| Compound | Symmetry | System | Method | Remark | Result | measured |
|---|---|---|---|---|---|---|
| Ti₂Ta₂Ru₅Al | Amm2 | - | r2SCAN | - | distance from ruthenium to the furthest atom in its first coordination sphere 3.116 Å | - |
| spinel cobalt gallate | - | - | PBE+U | - | volume per atom 10.8 Å³ per atom | - |
| Sr₂RuTaO₆ | P4/mmm | +0.75% [110] uniaxial strain | SevenNet-l3i5 (machine-learned potential) | - | volume per atom 13.1 Å³ per atom | - |
| Sc2RuBiO6 | R3 | - | PBE | - | formation enthalpy -2.13 eV per atom | - |
| nickel diarsenide (NiAs₂) | Fm3̄m | - | MACE-MPA-0 (machine-learned potential) | without LO-TO splitting | maximum zone-center phonon frequency (no LO-TO splitting) 135 1/cm | - |
| ordered Si₂.₅Ge₀.₅N₄ | Pm | biaxially strained by +1% in the (001) plane | PBE | - | distance from silicon to the furthest atom in its first coordination sphere 1.778 Å; εzz (z normal to the (001) plane) -0.713 % | - |
| In2NP | R3m | on the lattice of In2NAs | PBE | - | mean nearest-neighbour (NN) spacing 2.338 Å; average P-site bond length (4 nearest neighbors) 2.563 Å | - |
| Li₂MgGa | P6₃/mmc | - | PBEsol | - | bulk modulus 31 GPa | - |
| PbSn | Pm3̄m | - | LDA | doubtful | relative energy vs. the F222 polymorph 1.960 meV per atom | - |
| B2 nickel monoaluminide | Pm3̄m | - | EAM (force field) | - | volume per atom 13.3 Å³ per atom | volume 11.96 Å³/atom (diffraction) |
| Ba3PbS4 | Pm-3m | - | PBEsol | - | formation enthalpy -1.72 eV per atom | - |
| CdHg₅S₃Te₃ | P3m1 | - | Stillinger-Weber (force field) | - | volume per atom 29.1 Å³ per atom | - |